At the r²SCAN with the RPA's correction level, a neutral C vacancy in orthorhombic C2 Hf1 Ta2 in No. 71 shows an energy to create a vacancy of the most electronegative constituent (RPA-corrected) of 2.66 eV. At the DFT-r2SCAN level, the (1 0 0) face of tetragonal Ge1 S3 Sc4 in No. 139 shows a ΔE_ads of undissociated NH3 at the r²SCAN level of -0.91 eV. Experiment gives MgNb2O6 (Pbcn) an optical gap of 4.2 eV (single crystal, 15 K, optical absorption edge). Experiment gives MgNb2O6 (magnocolumbite, Pbcn) a density of 4.99 g/cm³. According to DFT-HSE06, MgNb2O6 in P21/c has a calculated minimum direct band gap of 4.30 eV, a calculated band-gap energy (incl. SOC) of 4.21 eV, a ρ of 4.94 g/cm³ and an energy above the convex hull of competing phases of 26 meV/atom. At the DFT-r2SCAN level, the (2 1 1) face of cubic Ac1 Ag1 in No. 221 shows a WF of 2.75 eV. According to r²SCAN+rVV10, quasi-harmonic to first order, verneite (Na2Ca3Al2F14) has a r2SCAN-calculated average linear thermal expansivity at T = 300 K of 18.4 ppm/°C, an average Grüneisen parameter at 300 K (r2SCAN) of 1.27 and a r2SCAN thermal pressure coefficient at 300 K of 3.44 MPa/K. At the evGW0 level, triclinic Ca1 Ge1 O5 Zr1 in No. 2 shows a calculated electronic band gap of 6.76 eV. According to PET-MAD, the (0 0 1) face of tetragonal Ga1 Sb3 Ti2 in No. 115 has a machine learning force field (MLFF) energy of nondissociative H2O adsorption at MLFF-relaxed geometries of -0.45 eV. Experiment gives Cu1 In1 S4 Sn1 (I-4) a band gap of 1.4 eV (nanostructure, UV-vis absorption). According to DD-r²SCANH with spin-orbit coupling, tetragonal Cu1 In1 S4 Sn1 in No. 82 has a calculated electronic band gap of 1.90 eV. At the r²SCAN+U+rVV10 level, 2H-barium nickelate in No. 194 shows a shear elastic modulus of 33 GPa and an elastic modulus (E) of 91 GPa. At the DFT-r2SCAN level, F at an interstitial site in monoclinic C4 Hf5 Zr1 in No. 12 shows a binding energy E_b of one inserted F atom of 4.38 eV, a ΔV_rel(F_i) of 2.1 Å^3 and a change in the cell's net magnetic moment due to a single fluorine interstitial of 1.05 Bohr magnetons. According to DFT-r2SCAN, CuNbO3 in C2/m has a ρ of 4.93 g/cm³, an energy above the convex hull of competing phases of 32 meV/atom and a cohesive energy E_c of 5.91 eV per atom. According to DFT-r2SCAN, the (112) surface of MoAl3 in Immm has a WF of 4.50 eV.